Computed values

Within HSE06, tetragonal CuFr5O2Te (P4/mmm) ((110) in-plane biaxial strain of -3%) is found to have a calculated E_gap of 1.54 eV.
tetragonal Cs4CuO2RbS (P4/mmm) was studied in DD-r2SCANH+SOC, where its calculated E_gap equals 3.44 eV.
cubic ordered MgTe0.25Se0.75 (Pm-3m) (+2% equibiaxial strain in (111), other strain components zero) was studied in PBEsol, where its calculated E_gap equals 1.03 eV.
monoclinic HfPtS6Zr (Cm) was studied in BLYP, where its calculated E_gap equals 1.12 eV.
When Bi2OS2 (P4/nmm) is measured, the optical gap is 0.99 eV (from a Tauc plot that assumes a direct transition, at an unstated temperature, by diffuse reflectance, on a powder). Bi2OS2 (P4/nmm) (+4.5% shear strain between [001] and [100]) was studied in HSE06+D3, where its calculated E_gap equals 1.15 eV.
Within HSE06, orthorhombic Al2As2BSb (Imm2) (lattice parameters set to Ga2BAs2Sb values) is found to have a calculated E_gap of 1.49 eV.
Within PBEsol+U, tetragonal CdHgSe8Zn6 (P-42m) is found to have a calculated E_gap of 0.85 eV.
Within PBEsol+D3, tetragonal AlCu2InSe4 (I-4) is found to have a calculated E_gap of 0.44 eV.